Within HSE06, AuSbS2 in P2_1/c is found to have a calculated minimum vertical gap between the valence and conduction bands of 2.39 eV and a calculated band gap with SOC of 2.13 eV.
Na4InGa3Bi2Sb14 in Pm was studied in HSE06, where its calculated minimum vertical gap between the valence and conduction bands equals 0.68 eV.
Within r2SCANh, La2Bi4O9 in C2 is found to have a calculated minimum vertical gap between the valence and conduction bands of 2.69 eV, a calculated band gap with SOC of 2.51 eV, a density of 8.29 g/cm³ and an energy above the lowest-energy combination of other phases of 69 meV/atom.
Hg2CoMoO6 in P-1 was studied in r2SCAN+U, where its calculated minimum vertical gap between the valence and conduction bands equals 1.96 eV and its calculated band gap with SOC equals 1.98 eV.
Within r2SCANh, LaAlTiSnO6 in R3 is found to have a calculated minimum vertical gap between the valence and conduction bands of 2.72 eV, a calculated band gap with SOC of 2.55 eV, a density of 6.17 g/cm³ and an energy above the lowest-energy combination of other phases of 126 meV/atom.
Within HSE06, PbSeO3 in P2_1/m is found to have a calculated minimum vertical gap between the valence and conduction bands of 4.17 eV. Experiment gives it a band gap of 3.17 eV.
Within HSE06, Si3As4O12 in R3c is found to have a calculated minimum vertical gap between the valence and conduction bands of 5.96 eV and a calculated band gap with SOC of 5.95 eV.
Within r2SCANh, BaSrZr2SeS5 in P2_1/m is found to have a calculated minimum vertical gap between the valence and conduction bands of 1.16 eV, a calculated band gap with SOC of 1.14 eV, a density of 4.39 g/cm³ and an energy above the lowest-energy combination of other phases of 4 meV/atom.
Within r2SCANh, Zn3TeS2 in Cc is found to have a calculated minimum vertical gap between the valence and conduction bands of 2.65 eV, a calculated band gap with SOC of 2.55 eV, a density of 4.82 g/cm³ and an energy above the lowest-energy combination of other phases of 42 meV/atom.
Within HSE06+D3, HfSnS3 in Pnma is found to have a calculated minimum vertical gap between the valence and conduction bands of 1.41 eV, a calculated band gap with SOC of 1.41 eV, a density of 5.82 g/cm³ and an energy above the lowest-energy combination of other phases of -6 meV/atom. In the lab, it shows a density of 5.578 g/cm³ (orthorhombic, calculated from X-ray cell).
ZnGeN2 in I-42d was studied in HSE06, where its calculated minimum vertical gap between the valence and conduction bands equals 3.02 eV, its calculated band gap with SOC equals 3.02 eV, its density equals 6.08 g/cm³ and its energy above the lowest-energy combination of other phases equals 9 meV/atom. In experiments on ZnGeN2 (Pna21), the band gap is 3.2 eV (powder, diffuse reflectance at room temperature) and the band gap is 3.3 eV (approximate value).
Within r2SCANh, DyScS3 in Pnma (remark: 4f levels left out) is found to have a calculated minimum vertical gap between the valence and conduction bands of 2.90 eV and a calculated band gap with SOC of 2.72 eV.
V2O5 in P4/n was studied in HSE06, where its calculated minimum vertical gap between the valence and conduction bands equals 2.40 eV, its density equals 3.09 g/cm³ and its energy above the lowest-energy combination of other phases equals -39 meV/atom. In experiments on V2O5 (Pmmn), the smallest direct gap is 2.3 eV (powder, diffuse reflectance). In experiments on V2O5 (rhombic, Pmmn), the density is 3.357 g/cm³ (291 K).
Within HSE06, RbTaO3 in R-3 is found to have a calculated minimum vertical gap between the valence and conduction bands of 6.07 eV, a calculated band gap with SOC of 6.06 eV, a density of 6.34 g/cm³ and an energy above the lowest-energy combination of other phases of -18 meV/atom.
Within HSE06, CdGaSbS in Pmn2_1 is found to have a calculated minimum vertical gap between the valence and conduction bands of 1.00 eV.
TiGeO4 in Pmn2_1 was studied in HSE06, where its calculated minimum vertical gap between the valence and conduction bands equals 3.31 eV and its calculated band gap with SOC equals 3.31 eV.
Suzuki phase Na6CdCl8 was studied in r2SCAN, where its calculated minimum vertical gap between the valence and conduction bands equals 4.87 eV.
Within HSE06, Pb2HfO6 in Pnnm is found to have a calculated minimum vertical gap between the valence and conduction bands of 1.72 eV, a density of 9.47 g/cm³ and an energy above the lowest-energy combination of other phases of 22 meV/atom.
Within HSE06, Zr3Co3CuSnBi2 in Imm2 is found to have a calculated minimum vertical gap between the valence and conduction bands of 0.81 eV.
YMgSi2O5N in C2 was studied in HSE06, where its calculated minimum vertical gap between the valence and conduction bands equals 6.52 eV and its calculated band gap with SOC equals 6.48 eV.
Within HSE06, Mg5Al6O14 in C2/m is found to have a calculated minimum vertical gap between the valence and conduction bands of 6.62 eV.
Within HSE06, Sr4Al6WO16 in I-4 is found to have a calculated minimum vertical gap between the valence and conduction bands of 5.22 eV.
Within HSE06, α-Ga2O3 in R-3c is found to have a calculated minimum vertical gap between the valence and conduction bands of 4.89 eV, a density of 6.47 g/cm³ and an energy above the lowest-energy combination of other phases of 29 meV/atom. Measurements on Ga2O3 (R-3c) find a smallest direct gap of 5.3 eV (α (corundum)) and a density of 6.4762 g/cm³ (α (corundum type), 297 K, X-ray density).
Within HSE06, Na3Bi4O4Cl7 in I4/mmm is found to have a calculated minimum vertical gap between the valence and conduction bands of 3.23 eV.
Rb4NaLu3Ta2O12 in P2_1 was studied in r2SCANh, where its calculated minimum vertical gap between the valence and conduction bands equals 4.88 eV and its density equals 6.51 g/cm³.
Within HSE06, HgNb2O6 in Pbcn is found to have a calculated minimum vertical gap between the valence and conduction bands of 4.08 eV and a calculated band gap with SOC of 3.98 eV.
ordered Cd0.5Zn0.5Sb in P2_1/c was studied in HSE06, where its calculated minimum vertical gap between the valence and conduction bands equals 0.74 eV.
Within HSE06, Ag2CdSnS4 in I-4 is found to have a calculated minimum vertical gap between the valence and conduction bands of 1.47 eV.
Within HSE06, TiSn4S6 in Cc is found to have a calculated minimum vertical gap between the valence and conduction bands of 2.14 eV.
AgZnSbTe4 in I-4 was studied in r2SCAN, where its calculated minimum vertical gap between the valence and conduction bands equals 0.44 eV.
Within HSE06, LuNbO4 in I41/amd is found to have a calculated minimum vertical gap between the valence and conduction bands of 5.74 eV, a calculated band gap with SOC of 5.71 eV, a density of 6.52 g/cm³ and an energy above the lowest-energy combination of other phases of 110 meV/atom.
TlSbS2 in P2_1/c was studied in r2SCAN+rVV10, where its calculated minimum vertical gap between the valence and conduction bands equals 1.21 eV. In the lab, TlSbS2 (P-1) shows a smallest direct gap of 1.69 eV (300 K, reflectivity).